formula, symmetry, case, theory, remark, atomic volume [A^3/atom], experimental value
LiFeBr4, I-4, -, DFT-r2SCAN, -, 31.7, -
Pt₅La, P6/mmm, -, WC, -, 18.4, volume 18.42 Å³/atom (diffraction)
ZnV₂O₆ (zinc metavanadate), C2, -, DFT-PBEsol, doubtful: a label or description may not fit the structure that was computed, 13.3, -
Pb₅Si₂C, P3m1, -, mBEEF, -, 27.7, -
GaNiFeMn, F4̄3m, pressurized to 5 GPa, DFT-HSE06, doubtful, 12.5, -
Ga₄BP₄Sb, R3m, pressurized to 12 GPa, DFT-PBEsol, -, 17.6, -
ordered Hf₀.₅Zr₀.₅N, Pmma, -, DFT-PBEsol, -, 11.6, -
Sc₂SSe₂, Immm, -, DFT-PBEsol, -, 22.2, -
ZnBeSe₂, P4̄m2, uniaxially strained by +1% along [001], SOGGA, -, 19.4, -
LiAgSe, F-43m, -, AM05, -, 19.6, -
MgZnSe2, R3m, at 3 GPa, PET-OMat-S (machine-learned potential), -, 24.0, -
Al₃NiCoRu, P4mm, (001)-plane biaxial strain: -1%, DFT-PBEsol, -, 12.0, -
Ag5Sn, R32, -, DFT-PBEsol, -, 17.6, -
ZnPb₅MgTe₇, R3m, -, DFT-r2SCAN, -, 41.3, -
HgCu₂SiSe₄, I4̄2m, -, PBEsol+U, -, 22.1, -
Al₂Cu₃Ag, Cmmm, -, r2SCAN+rVV10, -, 13.3, -